r2SCAN+rVV10 predicts that Rb2CuTaTe4 (Fddd, no. 70) has a net moment of 0.00 μB per atom.
r2SCAN meta-GGA predicts that Nd28C2O41 (P3, no. 143) (remark: 4f moments left out) has a net moment of 0.00 μB per atom.
r2SCAN+rVV10 predicts that Mg3In2Te4 (P-3m1, no. 164) has a net moment of 0.00 μB per atom.
r2SCAN+U gives Sm2MnScO6 (P-1, no. 2) (remark: 4f moments left out) a net moment of 0.00 μB per atom.
r2SCAN meta-GGA predicts that CaPaSb2 (R-3m, no. 166) (remark: the magnetic order is undecided) has a net moment of 0.00 μB per atom.
r2SCAN+rVV10 gives Mg9Ni4Cu5Sb9 (I-4m2, no. 119) a net moment of 0.00 μB per atom.
In the lab, CaIrO3 (Cmcm) shows a saturation moment per atom of 0.008 μB (polycrystal, 5 K, SQUID magnetometry). r2SCAN meta-GGA gives calcium iridate (P21/c, no. 14) a net moment of 0.00 μB per atom.
r2SCAN meta-GGA gives Co3Ni2Ir (Amm2, no. 38) a net moment of 1.32 μB per atom.
r2SCAN+rVV10 gives GdMgZn2N16H32Cl8 (P2/m, no. 10) a net moment of 0.00 μB per atom.
r2SCAN meta-GGA predicts that NiPd4Pt2 (I4/mmm, no. 139) has a net moment of 0.47 μB per atom.
r2SCAN+rVV10 predicts that Ba2CuInO3Te (P4/nmm, no. 129) has a net moment of 0.00 μB per atom.
r2SCAN+U gives Ti3WO9 (C2, no. 5) a net moment of 0.00 μB per atom.